Computed values

AM05 run on (010) M'-type TaYO4 surface, film thickness 10.8 Å finished: calculated VBM–CBM gap = 4.1 eV; vs experiment: TaYO4 (P2/c): optical gap = 5.1 eV (at an unstated temperature, from absorption and luminescence, on a powder)
DFT-PBEsol run on Nb6O3Si2C (space group C2, monoclinic) finished: formation energy from the elements = -0.9 eV atom⁻¹
WC run on ordered InAs0.8Sb0.2 (space group Cm, monoclinic), neutral antimony interstitial (Sb(i)), cell size N_atoms = 30 finished: calculated energy of the lowest unoccupied state relative to the highest occupied state = 0.000 eV
DFT-PBE run on (101) CuO surface (space group P4_2/mmc, tetragonal), film thickness 10.3 Å finished: surface energy per unit area = 0.6 J/m2
PBE+D3(BJ) run on WSSe (space group R3m, rhombohedral), atomically thin sheet, 3 monolayers (remark: doubtful) finished: valence band maximum below the vacuum level = 3.6 eV
PBE+D3(BJ) run on Bi2BrI5 (space group Cm), sheet, 4 layers finished: average nearest-neighbor distance ⟨d_NN⟩ = 3.022 angstrom, distance between the outermost atomic planes = 24.37 angstrom, average interlayer spacing = 6.889 angstrom
LDA (VWN) run on BaSrBi3Sb3 (space group P-4m2) (remark: doubtful: it includes the strain energy of another functional's geometry) finished: enthalpy of mixing ΔH_mix from the P4/mmm end members BaSrBi6 and BaSrSb6 = 0.074 meV per atom
DFT-PBEsol run on (001) NiPd3 surface (space group C2/c, monoclinic), film thickness 6.6 Å finished: near-Fermi-level density of states (DOS, window half-width ≈ 0.2 eV) = 1.767 states/eV per atom, spin polarisation in the vicinity of the Fermi level = -70.93 %, largest local magnetic moment (spin contribution) = 1.055 μB
DFT-PBEsol run on Li2AlGaC2 (space group P-4m2) (remark: doubtful) finished: static k value = 14
DFT-PBE run on Co2ReWP2 (space group Pmn2_1, orthorhombic) finished: unit-cell parameter a = 3.789 angstrom, unit-cell parameter b = 5.717 angstrom, lattice constant c = 6.711 angstrom, crystallographic density D_x = 12.56 g/cm3, average nearest-neighbor distance ⟨d_NN⟩ = 2.234 angstrom, minimum atomic pair distance r_min = 2.164 angstrom
CHGNet 0.3.0 (machine-learned potential) run on (100) SnTiSr2O6 surface (space group I4/m, tetragonal), film thickness 5.6 Å finished: surface energy per unit area = 0.7 J/m2
MACE-MPA-0 (machine-learned potential) run on Al2Si2O7 (space group C2/c, monoclinic) finished: formation energy from the elements = -3.1 eV atom⁻¹; vs experiment: Al2Si2O7 (metakaolinite): formation enthalpy = -792.7 kcal/mol (298 K)
DFT-PBEsol run on ordered In0.4Al0.6P (space group Cm, monoclinic) finished: unit-cell parameter a = 6.896 angstrom, unit-cell parameter b = 3.981 angstrom, lattice constant c = 16.43 angstrom
DFT-PBEsol run on (110) HfSi2C3 surface (space group Cmc2_1, orthorhombic), film thickness 5.0 Å finished: electron affinity (EA) = 2.7 eV
PET-MAD-S 1.6 (machine-learned potential) run on VWS4 (space group C2/m, monoclinic) (remark: doubtful: it includes the strain energy of another functional's geometry) finished: formation energy from the elements = -1.0 eV atom⁻¹
PBEsol0 run on AgYO2 (space group P6_3/mmc, hexagonal) finished: calculated largest energy gap near the Fermi level = 4.707 eV, calculated energy of the lowest unoccupied state relative to the highest occupied state = 4.707 eV